At the the learned potential PET-MAD, at its own relaxed structure and not DFT's level, Li3AsF6 (C2/m) shows a volume from machine-learning force field relaxation without DFT refinement of 11.53 Å³ per atom, a formation energy from geometry optimization with a machine learning interatomic potential alone of -2.774 eV per atom and an energy above hull (E_hull) from relaxation with only a machine learning interatomic potential of 42 meV per atom.
According to DFT (r2SCAN), tetragonal ZrPS (P4/nmm) has a ΔE_f of -1.41 eV per atom.
According to r2SCAN+rVV10, cubic Cs2PbPdCl6 (Fm-3m) has a ρ of 4.43 g/cm3, a formation energy ΔE_cp relative to the most competing phases of 19 meV per atom and an atomisation energy per atom of 3.31 eV per atom.
At the DFT (r2SCAN) level, tetragonal Sr2CoMnO6 (I4/mmm) shows a mean atomic volume of 11.3 Å³ per atom.
At the DFT (r2SCAN) level, orthorhombic Na2Li2PbO4 (Cmcm) shows a ΔE_f of -1.57 eV per atom.
According to r2SCAN+rVV10, PbF4 (I4/mmm) has a mean atomic volume of 14.1 Å³ per atom. In the lab, it shows a volume of 14.48 Å³/atom (diffraction).
According to DFT (r2SCAN), hexagonal Y3Mg3Al2Si (P-6) has a bulk elastic modulus of 64 GPa.
According to r2SCAN+U, tetragonal Rb4NaCr3F12 (I4_1md) has a maximum local magnetic moment of 3.09 μ_B, a μ_0M_s of 0.00 T and a FM stabilisation energy against the most favourable competing order of -2 meV per magnetic atom.